DFT results

crystal & space group & system & measured & functional & remark & result \\
\hline
Ge2VF8 & C2/m & - & - & r2SCANh & - & calculated max. energy gap near E$_F$ 2.501 eV; calculated occupied-unoccupied gap 2.501 eV; maximum local spin moment 0.840 Bohr magnetons \\
Rb2CoI4 & P21/m & neutral Rb vacancy (11-fold site), 28-atom cell & - & r²SCAN & - & calculated max. energy gap near E$_F$ 1.486 eV; calculated occupied-unoccupied gap 0.000 eV \\
A-type Y2O3 & P-3m1 & W substituting for Y, 1 in 18 & undoped Y2O3 (cubic, Ia-3): band gap 5.6 eV & DD-RSH-CAM & doubtful & calculated max. energy gap near E$_F$ 4.339 eV \\
Cu2ZnSnS4 & Pmn21 & Hg substituting for Zn, 1 in 4 & - & HSE & - & calculated max. energy gap near E$_F$ 1.157 eV; calculated occupied-unoccupied gap 1.157 eV \\
ZrCuGaS$_3$ & Cmcm & - & - & HSE & - & calculated max. energy gap near E$_F$ 1.243 eV; calculated occupied-unoccupied gap 1.243 eV \\
scandium monosilicate (Sc$_2$SiO$_5$) & I4$_1$/amd & neutral vacancy on the O sublattice (4-fold site), supercell size: 32 atoms & - & HSE & - & calculated max. energy gap near E$_F$ 3.996 eV; calculated occupied-unoccupied gap 0.000 eV \\
LiTiIrSi & F-43m & Mg substituting for Li, 1 in 16 & - & HSE & - & calculated max. energy gap near E$_F$ 1.776 eV; calculated occupied-unoccupied gap 0.000 eV \\
Ga$_4$AlAsSb$_4$ & Imm2 & neutral Al antisite on the Ga site (site 3 of 4), supercell size: 50 atoms & - & HSE & - & calculated max. energy gap near E$_F$ 0.973 eV; calculated occupied-unoccupied gap 0.973 eV \\
Ba$_2$SiSe$_4$ & Ama2 & - & - & HSE & - & calculated max. energy gap near E$_F$ 3.521 eV; calculated occupied-unoccupied gap 3.521 eV \\
MgCdZn$_2$Te$_4$ & I-42m & As-on-Te substitution, 1 out of 16 & - & GGA-PBEsol & - & calculated max. energy gap near E$_F$ 1.146 eV; calculated occupied-unoccupied gap 0.000 eV \\
TiSn$_4$S$_2$Se$_8$ & P3m1 & As-on-S substitution (site 2 of 2), 1 out of 6 & - & HSE06+D3(BJ) & - & calculated max. energy gap near E$_F$ 0.267 eV; calculated occupied-unoccupied gap 0.000 eV \\
B24C5As & Cm & far pair & - & GGA-PBEsol & - & calculated max. energy gap near E$_F$ 2.315 eV; calculated occupied-unoccupied gap 0.000 eV \\
fergusonite lanthanum orthoniobate & C2/c & Mo-on-La substitution, 1 out of 4 & undoped LaNbO4 (monoclinic fergusonite, C2/c): band gap 4.35 eV (powder, UV-vis diffuse reflectance) & RS-DDH & doubtful & calculated max. energy gap near E$_F$ 3.212 eV \\
CaIn$_2$PbBr$_6$ & R3 & - & - & LDA & - & calculated max. energy gap near E$_F$ 2.904 eV; calculated occupied-unoccupied gap 2.904 eV \\
ZrFeZn4 & F-43m & - & - & B3LYP & - & calculated max. energy gap near E$_F$ 0.948 eV; calculated occupied-unoccupied gap 0.948 eV \\
wolframite nickel tungsten oxide & - & - & optical gap 3.0 eV (from a Tauc plot that assumes an indirect gap, at room temperature, by optical absorption, on a platelet of compacted powder), ordered moment 2.25 μB (for Ni, by neutron diffraction, on a single crystal) & HSE & - & calculated max. energy gap near E$_F$ 3.119 eV; calculated occupied-unoccupied gap 3.119 eV; maximum local spin moment 1.713 Bohr magnetons \\
ZnIn$_2$GeO$_6$ & R3 & neutral He interstitial, supercell size: 40 atoms & - & r2SCANh & - & calculated max. energy gap near E$_F$ 3.136 eV; calculated occupied-unoccupied gap 3.136 eV \\
CsAgAu$_2$Se$_2$ & C2/m & neutral Au antisite on the Cs site, supercell size: 36 atoms & - & GGA-PBEsol & - & calculated max. energy gap near E$_F$ 1.241 eV; calculated occupied-unoccupied gap 1.241 eV \\
TiSi$_3$O$_8$ & P2/m & N-on-O substitution (site 4 of 4), 12.5% N doping & - & WC & - & calculated max. energy gap near E$_F$ 0.237 eV; calculated occupied-unoccupied gap 0.237 eV \\
Sr$_2$HfTe$_4$ & Pbam & neutral O interstitial, supercell size: 28 atoms & - & r2SCANh & - & calculated max. energy gap near E$_F$ 1.377 eV; calculated occupied-unoccupied gap 1.377 eV \\
karrooite (magnesium dititanate) & - & W-on-Mg substitution, 1 out of 6 & undoped MgTi2O5 (Cmcm): band gap 3.6 eV (298 K) & r²SCAN & - & calculated max. energy gap near E$_F$ 2.943 eV; calculated occupied-unoccupied gap 0.000 eV \\
GaAlPAs & Pmm2 & - & - & mTASK & - & calculated max. energy gap near E$_F$ 2.358 eV; calculated occupied-unoccupied gap 2.358 eV \\
Sr$_2$MgTeO$_6$ & C2/m & - & - & HISS & - & calculated max. energy gap near E$_F$ 6.109 eV; calculated occupied-unoccupied gap 6.109 eV \\
barium tungsten oxide (BaWO$_4$) & C2/c & - & - & HSE & - & calculated max. energy gap near E$_F$ 6.418 eV; calculated occupied-unoccupied gap 6.418 eV \\
zinc blende cadmium(II) selenide & F-43m & - & band gap 1.7 eV (zincblende, 300 K) & HSEsol & - & calculated max. energy gap near E$_F$ 1.341 eV; calculated occupied-unoccupied gap 1.341 eV \\
LuSb2O4Cl & P4/mmm & - & - & HSE & - & calculated max. energy gap near E$_F$ 1.804 eV; calculated occupied-unoccupied gap 1.804 eV \\
In$_2$Al$_3$PSb$_4$ & Imm2 & Sn-on-Sb substitution (site 2 of 4), 1 out of 20 & - & HSE & - & calculated max. energy gap near E$_F$ 0.608 eV; calculated occupied-unoccupied gap 0.000 eV \\
MgO$_8$Cl$_2$ & P2$_1$/c & S-on-Cl substitution, 1 out of 8 & - & r²SCAN & - & calculated max. energy gap near E$_F$ 5.621 eV; calculated occupied-unoccupied gap 0.972 eV \\
InPb$_2$I$_5$ & Fmmm & neutral I antisite on the Pb site (site 2 of 2), supercell size: 32 atoms & - & GGA-PBEsol & - & calculated max. energy gap near E$_F$ 1.448 eV; calculated occupied-unoccupied gap 0.000 eV \\
Mg$_2$Cd$_4$Se$_3$Te$_3$ & Cm & In-on-Mg substitution (next to 3 Se and 1 Te), 1 out of 6 & - & HSE & - & calculated max. energy gap near E$_F$ 1.020 eV; calculated occupied-unoccupied gap 0.000 eV \\
Al$_4$N$_3$P & Cmc2$_1$ & - & - & r2SCAN+D4 & - & calculated max. energy gap near E$_F$ 2.337 eV; calculated occupied-unoccupied gap 2.337 eV \\
3R beta-CuCNS & - & Se-on-C substitution, 12.5% Se doping & undoped CuCNS (beta, hexagonal (rhombohedral), R3m): band gap 3.6 eV (powder, UV-visible absorption) & CAM-B3LYP & doubtful & calculated max. energy gap near E$_F$ 3.945 eV \\